Simulation summary

Task: estimate the PET-OMAD-S (machine-learned potential) result for a neutral Pt_i center in trigonal Pt2S2SeTe (No. 156) (24-atom cell, chemical potentials of the pure elements) (remark: doubtful: it includes the strain energy of another functional's geometry).
Answer: defect formation energy 1.53 eV

Task: estimate the PBE0@PBE result for a neutral S_Se center (site 1 of 3) in triclinic Sb4SSe3Te2 (No. 1) (30-site supercell).
Answer: calculated widest gap near the Fermi level 1.195 eV and calculated gap between filled and empty levels 1.195 eV

Task: estimate the LDA result for monoclinic In8Se7S (No. 6) (remark: doubtful: it includes the strain energy of another functional's geometry).
Answer: energy of formation -0.49 eV per atom

Q: What does PET-OMat-S (machine-learned potential) give for monoclinic InAl3GaSb5 (No. 6)?
A: The energy of formation is -0.13 eV per atom.

Task: estimate the GGA-PBE result for TaNiAl2 (I-4m2).
Answer: energy of formation -0.22 eV per atom

Task: estimate the GGA-PBEsol result for a (110) slab of zinc-blende CdSe (thickness t = 8.6 Å).
Answer: electron affinity 4.36 eV
In the lab, CdSe (P63mc) shows an electron affinity of 4.95 eV (approximate value).

Task: estimate the LDA result for CoIrNi2Si8 (R-3m).
Answer: density of states within about 0.4 eV of the Fermi level 0.213 states/eV per atom

Q: What does GGA-PBE give for tetragonal LaC2?
A: The volume is 17.1 Å³ per atom.
When it is measured, the volume is 16.95 Å³/atom (diffraction).

Q: What does WC give for a (010) slab of monoclinic IrCS4 (No. 14) (thickness t = 11.3 Å) (remark: doubtful: it includes the strain energy of another functional's geometry)?
A: The surface energy is 0.70 J/m².

Q: What does WC give for a two-dimensional crystal of hexagonal WSTe (No. 186) (2L) (remark: doubtful)?
A: The ionization potential is 3.15 eV.

Task: estimate the PBEsol+D3(BJ) result for a (11-20) slab of trigonal GaAlInP3 (No. 156) (thickness t = 4.0 Å).
Answer: ionization potential 5.68 eV

Q: What does GGA-PBE give for a neutral P vacancy (site 6 of 6) in β-RuP4 (P-1) (30-atom cell) (remark: doubtful)?
A: The net spin moment of the cell is 0.326 μB and the largest spin moment on one atom is 0.066 μB.